{"compound": "1T-PtS2", "space_group": "P-3m1", "system": "sheet, 3 layers", "method": "PBE", "computed lowest direct bandgap [eV]": 1.129}
{"compound": "InGaAlAs3", "space_group": "P3m1, #156", "system": "(11-20) face, 6.2 Å thick", "method": "rVV10", "computed lowest direct bandgap [eV]": 0.680}
{"compound": "zinc-blende AlAs", "space_group": "F-43m", "system": "(110) surface, 12.2 Å film", "method": "PBEsol", "computed lowest direct bandgap [eV]": 1.519, "experiment": "bulk AlAs (zincblende, F-43m): smallest direct gap = 3.14 eV (300 K, transmission)"}
{"compound": "Bi2Sb2Se3Te3", "space_group": "Cm, #8", "method": "r2SCAN+rVV10", "computed lowest direct bandgap [eV]": 0.217}
{"compound": "Ca2ZnN2", "space_group": "I4/mmm", "method": "PBE+D3(BJ)", "computed lowest direct bandgap [eV]": 1.123, "experiment": "smallest direct gap = 1.9 eV (crystalline Ca2ZnN2, powder)"}
{"compound": "ordered Sn0.5Si0.5C", "space_group": "I-42d, #122", "system": "(1 1 0) face, 8.4 Å thick", "method": "rev-vdW-DF2", "computed lowest direct bandgap [eV]": 0.312}
{"compound": "Zn4S3Te", "space_group": "P3m1", "system": "(11-20) surface, 9.8 Å film", "method": "RPBE", "computed lowest direct bandgap [eV]": 1.884}
{"compound": "alpha-GeTe", "space_group": "R3m", "system": "(11-20) surface, 6.2 Å film", "method": "optB88-vdW", "computed lowest direct bandgap [eV]": 0.714}